## hexagonal WMoS2Se2 (space group P-6m2, #187), +1.5% isotropic strain within the (0001) plane
rev-vdW-DF2 results
volume per atom: 19.9 Å^3/atom

## cubic Fe (elemental iron) (space group Fm-3m, #225)
GGA-PBE results
remark: doubtful: it includes the strain energy of another functional's geometry
energy relative to bcc: 138.9 meV atom⁻¹

## monoclinic Sn5Si3 (space group Cm, #8)
GGA-PBEsol results
volume per atom: 28.7 Å^3/atom

## monoclinic Ta6CN2 (space group C2/m, #12), +2.4% isotropic strain within the (001) plane
r²SCAN results
volume per atom: 13.8 Å^3/atom

## orthorhombic Hg2NiF4 (space group Imma, #74)
PBE+U results
total magnetic moment per atom: 0.29 μ_B/atom

## rhombohedral AlCu (space group R-3m, #166)
EAM (force field) results
total-energy difference E − E_P-1: -35.87 meV atom⁻¹

## SiGe (space group Pnma), +2% uniaxial strain along [010]
Tersoff (force field) results
strain energy: 3.726 meV atom⁻¹
longitudinal stress in uniaxial tension (+) or compression (−): 2.825 GPa

## monoclinic Na (elemental sodium) (space group C2/m, #12)
PW91 results
volume per atom: 36.6 Å^3/atom
observed: Na (Im-3m): volume = 37.98 Å³/atom (78 K, diffraction)

## trigonal Ge3Si (space group P3m1, #156), +1.2% isotropic strain within the (0001) plane
MACE-MPA-0 (machine-learned potential) results
strain energy: 3.448 meV atom⁻¹
avg. in-plane stress (+ = tension): 1.990 GPa

## orthorhombic Sr2Zn3O5 (space group Immm, #71), at 4 GPa
GGA-PBE results
lattice constant a: 3.346 Å
lattice parameter b: 4.219 Å
cell length c: 18.43 Å
theoretical density: 5.763 g/cm^3
average nearest-neighbor distance: 2.123 Å
⟨d⟩ from the Sr site to its 8 NNs: 2.663 Å

## rhombohedral La2Au4AgPb (space group R-3m, #166)
optB86b-vdW results
DOS within ~0.2 eV of EF: 0.403 states/eV per atom

## half-Heusler MnPtSn (space group F-43m), -2% biaxial strain in the (111) plane
SevenNet-0 (machine-learned potential) results
strain energy: 5.172 meV atom⁻¹
avg. in-plane stress (+ = tension): -2.038 GPa

## hexagonal TaVN2 (space group P-6m2, #187), +1.2% isotropic strain within the (10-10) plane
GGA-PBE results
volume per atom: 10.1 Å^3/atom

## Ge2MoCrTe6, sheet, +2% uniaxial strain in its plane, at right angles to a shortest lattice vector
HSE06 results
highest spin magnetic moment among all atomic sites: 3.389 Bohr magnetons

## rhombohedral barium metatitanate, +2% isotropic strain within the (0001) plane
PET-MAD-S 1.6+D3(BJ) (machine-learned potential) results
volume per atom: 13.3 Å^3/atom
observed: unstrained BaTiO3 (R3m): volume = 12.84 Å³/atom (diffraction)

## 1T-vanadium(IV) telluride (space group P-3m1, #164), uniaxially strained by +3% along [0001]
r²SCAN+rVV10 results
total magnetic moment per atom: 0.44 μ_B/atom